r2SCAN gives hexagonal disodium carbonate an average volume per atom of 12 Å³ per atom. When Na2CO3 (C2/m) is measured, the volume is 11.39 Å³/atom (110 K, diffraction).
SevenNet-l3i5 (machine-learned potential) gives CoAs (space group P63/mmc) a compression modulus of 163 GPa. In experiments on CoAs (MnP-type orthorhombic, Pnma), the bulk modulus is 123 GPa (high-pressure diffraction).
HSE06@PBE gives SrAlSiH (space group P3m1, No. 156) (at the lattice parameters of SrAlGeH) a calculated Eg of 1.1 eV. In experiments on unstrained SrAlSiH (P3m1), the band gap is 0.63 eV (powder, optical absorption).
optB88-vdW gives WNbCSi (space group R3m, No. 160) a formation energy of -0.1 eV/atom.
PBEsol gives InLiO (space group P4/mmm, No. 123) a formation energy of -1.2 eV/atom.
MACE-MPA-0 (machine-learned potential) gives scheelite-type calcium wolframate (-2% (001) biaxial strain) an E(ε) − E(0) of 5.700 meV per atom and an average in-plane stress (tensile positive) of -3.505 GPa.
LDA+U predicts that Li2FeO3 (space group Cmc2_1, No. 36) (-1% (100) biaxial strain) has a calculated Eg^dir of 0.810 eV.
PBE predicts that Ca2NF (space group P-3m1) has an electron effective mass m* of 0.36 m0.
PBEsol predicts that CdHgAsI (space group R3m) (+2.25% biaxial strain in the (11-20) plane, other dimensions held) has an E(ε) − E(0) of 6.327 meV per atom and an average in-plane stress (tensile positive) of 1.272 GPa.
PBE predicts that NaLiGa2Se4 (space group C222_1, No. 20) (+1.5% strain along [010], no Poisson relaxation) has an electron effective mass m* of 0.26 m0.
GFN1-xTB (tight binding) predicts that wurtzite AlAs (space group P63mc) has an average volume per atom of 22 Å³ per atom. Measurements on AlAs (F-43m) find a volume of 22.67 Å³/atom (diffraction).
LDA gives CsPbBr2Cl (space group P4/mmm, No. 123) (-1% (110) biaxial strain) a calculated Eg^dir of 1.099 eV. Experiment gives unstrained CsPbBr2Cl (alloy, Pnma) a band gap of 2.59 eV.
PBE+D3(BJ) gives elemental selenium (Se) (space group P3_121, No. 152) (-1.2% (0001) biaxial strain) an a of 3.994 angstrom, a c-axis length of 5.169 angstrom, a calculated density of 5.510 g/cm^3, a nearest-neighbor distance averaged over all atoms of 2.451 angstrom, a distance from selenium to the closest atom in its first coordination shell of 2.451 angstrom and a maximum first-shell bond length around selenium of 2.451 angstrom. When unstrained Se (α, blue, hexagonal, P3121) is measured, the density is 4.79 g/cm³ (293 K). When unstrained Se (γ, hexagonal, P3121) is measured, a = 4.36 Å.
PBEsol predicts that HfZrSn2Se8 (space group C2, No. 5) (-2% (010) biaxial strain) has an electron effective mass m* of 0.58 m0.
MACE-MPA-0 (machine-learned potential) predicts that RuIr2NbO8 (space group Cmmm, No. 65) has an average volume per atom of 11 Å³ per atom.
r2SCAN predicts that thallium calcium chloride (TlCaCl3) (space group Pm-3m, No. 221) has a softest optical mode frequency at q = 0 (negative if unstable) of -42.34 cm⁻¹.
PBE0@PBE gives In2GaAlO6 (space group P-6m2, No. 187) (-0.75% (0001) biaxial strain) a calculated Eg^dir of 4.242 eV.
LDA gives fcc gold an average volume per atom of 17 Å³ per atom. As measured, Au (Fm-3m) has a volume of 16.96 Å³/atom (diffraction).
PBE predicts that Y3Co6Sn5 (space group Immm, No. 71) has an average volume per atom of 18 Å³ per atom.
PBEsol predicts that MgHf2O5 (space group Cmcm, No. 63) has an ε(0) of 12.
PBE predicts that WAu (space group Pm-3m, No. 221) has an a of 3.236 angstrom, a calculated density of 18.65 g/cm^3 and a nearest-neighbor distance averaged over all atoms of 2.803 angstrom.
MACE-MPA-0 (machine-learned potential) gives Cs2SiBrI5 (space group I4mm) a formation energy of -1.0 eV/atom.
r2SCANh predicts that hafnium(IV) silicate (HfSiO4) (space group P-42_1m, No. 113) has a calculated Eg^dir of 4.602 eV.
LDA predicts that In2AlGaSb3As (space group Amm2, No. 38) has an average volume per atom of 29 Å³ per atom.
PBEsol gives HgGaAlTe4 (space group I-4, No. 82) a calculated density of 6.070 g/cm^3, a nearest-neighbor distance averaged over all atoms of 2.662 angstrom, an a of 6.102 angstrom, a c-axis length of 11.87 angstrom and a mean Ga-site bond distance (CN = 4) of 2.646 angstrom.
optB88-vdW predicts that GeSb2SeTe3 (space group R3m, No. 160) has an average volume per atom of 31 Å³ per atom.
PBEsol gives Na2TaAsO6 (space group R-3, No. 148) a reciprocal of the direction-averaged inverse hole effective mass of 2.173 m0.
PBE gives Mg3ZnO4 (space group Pmmm) (+3.38% shear strain between [001] and [100]) an electron effective mass m* of 0.30 m0.
PBE gives titanium monosilicide (TiSi) (space group Cmmm, No. 65) (uniaxial strain ε = -1% along [100]) (remark: without LO-TO splitting) a highest optical phonon frequency at Γ of 351 cm⁻¹.
PBE+D3(BJ) gives P4S3Se3 (space group Cm, No. 8) (+1.2% (001) biaxial strain) an average volume per atom of 20 Å³ per atom.
r2SCAN predicts that W3MoO12 (space group I4mm) (-0.8% uniaxial strain along [110]) has a reciprocal of the direction-averaged inverse hole effective mass of 1.599 m0, an E(ε) − E(0) of 0.682 meV per atom and a uniaxial stress (tension positive) of -1.808 GPa.
optB88-vdW predicts that LiAg2 (space group P-3m1, No. 164) has a compression modulus of 60 GPa.